Simulation summary

Q: What does rSCAN give for the Al4CO4 (0 1 0) surface in Cmc2_1 (8.6 Å film)?
A: The ionisation energy is 5.78 eV.

Task: estimate the r2SCAN result for MnFe3B4 in Pmm2.
Answer: density of states N(E) averaged over approximately E_F ± 0.4 eV 0.420 states/eV per atom, spin polarization near E_F -32.54 % and maximum site-projected spin moment 2.497 μ_B

Q: What does r2SCAN give for a Cu substitutional on Fe (6-fold site) in Fe7Al4Ge6 in Im-3m (1 in 14) (remark: doubtful)?
A: The length of lattice vector a is 7.730 Å, the mean dopant-site bond length (CN = 6) is 2.424 Å and the ΔV_atom/V_atom is 1.360 %.

Q: What does LDA give for a Se substitutional on As (site 2 of 4) in Ga8P3As4Sb in Pm (1 in 8) (remark: doubtful: it includes the strain energy of another functional's geometry)?
A: The substitution energy E_sub is 0.19 eV.

Q: What does PBEsol+D3 give for a Bi substitutional on Sn in SnS2 in I-42d (1 in 10)?
A: The total spin moment per cell is 1 μ_B and the maximum site-projected spin moment is 0.203 μ_B.

Q: What does rVV10 give for a S substitutional on N (site 3 of 5) in ordered In0.6Ga0.4N in R3m (20% S) (remark: doubtful)?
A: The total spin moment per cell is 0.281 μ_B and the maximum site-projected spin moment is 0.062 μ_B.

Q: What does SevenNet-0 (machine-learned potential) give for Hf2IrPd in C2/m?
A: The cell volume per atom is 18.6 Å³ per atom.

Task: estimate the r2SCAN result for the NbRhCuIn (1 1 0) surface in F-43m (8.9 Å film).
Answer: mean NN distance 2.600 Å, separation of the film's two opposite outermost atomic planes 7.135 Å and shortest nearest-neighbor distance 2.533 Å

Q: What does HSE03 give for a Cl substitutional on Se (site 5 of 5) in Hf3TiSe5Te3 in P3m1 (20% Cl)?
A: The density of states N(E) averaged over approximately E_F ± 0.4 eV is 0.337 states/eV per atom.

Q: What does HSE06 give for a neutral Zn-on-Rh antisite (next to 4 Rh, 4 W and 4 Zn) in W2Rh3Zn in P4/mmm (24-atom cell, from the pure elements) (remark: doubtful: it includes the strain energy of another functional's geometry)?
A: The formation energy is 0.98 eV.

Q: What does PET-OMAD-S (machine-learned potential) give for GaAlBAs2P in C2?
A: The ΔE_f is -0.15 eV atom⁻¹.

Q: What does PBE0@PBE give for the (001) surface of GeSiO4 in P-421m (16.8 Å film)?
A: The ionisation energy is 8.08 eV.

Q: What does PBEsol give for Sb substituting for Te in InBiTe in Pnma (12.5% Sb) (remark: doubtful)?
A: The total spin moment per cell is 0.328 μ_B and the maximum site-projected spin moment is 0.051 μ_B.

Task: estimate the MACE-MPA-0+D3(BJ) (machine-learned potential) result for Sc3Cd2InO8 in Cm.
Answer: B_0 137 GPa

Task: estimate the HISS result for a Si substitutional on C (next to 2 Mo, 1 Ti and 3 Zr) in Zr2TiMoC4 in P-1 (1 in 16).
Answer: density of states N(E) averaged over approximately E_F ± 0.4 eV 0.191 states/eV per atom

Task: estimate the HSE06 result for CdZnSSe in Pmm2.
Answer: calculated widest band gap in the vicinity of the Fermi level 2.058 eV and calculated HOMO-LUMO energy gap ΔE_HL 2.058 eV
When Cd0.5Zn0.5S0.5Se0.5 (wurtzite, P63mc) is measured, the band gap is 2.45 eV (film, 300 K, optical transmission).

Task: estimate the r2SCAN result for the InSn2Se4 (1 1 0) surface in I-42d (7.0 Å film).
Answer: surface energy σ 0.30 J m⁻²

Q: What does PBEsol give for Be2SnSiAs4 in I-4?
A: The B_0 is 74 GPa.

Q: What does HSE06 give for the (11-20) surface of Sn2Ge3SeTe4 in R3m (8.7 Å film)?
A: The ionisation energy is 5.06 eV.

Task: estimate the TASK result for Be8Se5O3 in Cm.
Answer: directionally averaged hole effective mass (harmonic mean) 0.555 m_e and median energy of optical excitations 8.828 eV

Task: estimate the PBEsol result for a Cl substitutional on Se in Pb4SSeTe2 in R-3m (1 in 4) (remark: doubtful).
Answer: substitution energy E_sub -0.22 eV

Q: What does PBEsol give for a neutral N vacancy (next to 5 Ti) in TiNbCN in P-6m2 (36-atom cell, from the pure elements)?
A: The formation energy is 3.34 eV.

Task: estimate the M06-SX result for an Al substitutional on Ga (site 3 of 3) in InGa5Sb6 in P-4m2 (1 in 10).
Answer: calculated widest band gap in the vicinity of the Fermi level 0.797 eV and calculated HOMO-LUMO energy gap ΔE_HL 0.797 eV

Q: What does HSE06 give for a neutral Nb-on-Ti antisite (site 2 of 2) in Ti4NbMo3C4 in R3m (24-atom cell, from the pure elements) (remark: doubtful: it includes the strain energy of another functional's geometry)?
A: The formation energy is 0.32 eV.

Q: What does r2SCAN+rVV10 give for the Sr2ZnPBi (1 1 0) surface in Cmc2_1 (8.5 Å film)?
A: The surface energy σ is 0.84 J m⁻².

Task: estimate the PET-MAD-S 1.6 (machine-learned potential) result for a Ge substitutional on As in BaPt2As2 in I4/mmm (1 in 10).
Answer: substitution energy E_sub 0.21 eV

Q: What does optB86b-vdW give for CsRbCdSnTe4 in I222 (remark: doubtful: it includes the strain energy of another functional's geometry)?
A: The mixing energy relative to Rb2CdSnTe4 and Cs2CdSnTe4 in the I-42m structure is 3.489 meV atom⁻¹.

Q: What does HSE12s give for the (010) surface of Y6AsSe5 in C2/m (18.1 Å film)?
A: The calculated band gap is 0.00 eV.

Q: What does PBEsol give for Zr2Pt2AlBi in I-42d (remark: doubtful)?
A: The directionally averaged hole effective mass (harmonic mean) is 1.306 m_e.

Q: What does r2SCAN give for a neutral Sn vacancy (site 1 of 3) in SrNb6Sn6 in P6/mmm (26-atom cell)?
A: The average outward breathing displacement of the defect's nearest neighbours is 0.037 Å and the largest host-atom relaxation distance is 0.111 Å.

Task: estimate the HSE06 result for the Sr3SeTe2 (0 0 1) surface in Immm (20.6 Å film).
Answer: calculated direct band gap 2.188 eV

Q: What does LDA give for a N substitutional on O in YCu6O8 in Fm-3m (1 in 32) (remark: doubtful: it includes the strain energy of another functional's geometry)?
A: The substitution energy E_sub is 3.18 eV.